- Ba<sub>2</sub>NbSnO<sub>6</sub> (space group P4/mmm): DFT (PBEsol) (remark: doubtful) electronic DOS in a window of about ±0.2 eV centered on the Fermi energy 0.201 states/eV per atom
- diamond cubic Sn: DFT (PBEsol) electronic DOS in a window of about ±0.2 eV centered on the Fermi energy 0.067 states/eV per atom, Hill shear modulus 22.10 GPa, polycrystalline Young's modulus (Hill) 56.25 GPa, elastic stiffness c11 61.85 GPa, elastic stiffness c12 30.87 GPa, elastic stiffness c44 28.05 GPa; vs observed: C11 69 GPa (semiconducting form), C12 33 GPa (inelastic neutron scattering data), C44 36.2 GPa (gray tin); Sn (β (tetragonal), I41/amd): shear modulus 20.6 GPa; Sn (β, I41/amd): Young's modulus 54 GPa
- alpha′-CoFe, at p = 6 GPa: DFT (PBEsol) electronic DOS in a window of about ±0.2 eV centered on the Fermi energy 0.741 states/eV per atom, DOS spin polarization near E<sub>F</sub> -62.74 %, largest on-site spin moment 2.680 Bohr magnetons; vs observed: CoFe (ordered CsCl type, Pm-3m) at ambient pressure: ordered moment 3.05 μB (for Fe, approximate)
- Au<sub>4</sub>NiIn<sub>2</sub>Sn (space group Pmm2): DFT (PBEsol) (remark: doubtful: the k-mesh, or the interpolation on it, may be too coarse) electronic DOS in a window of about ±0.2 eV centered on the Fermi energy 0.451 states/eV per atom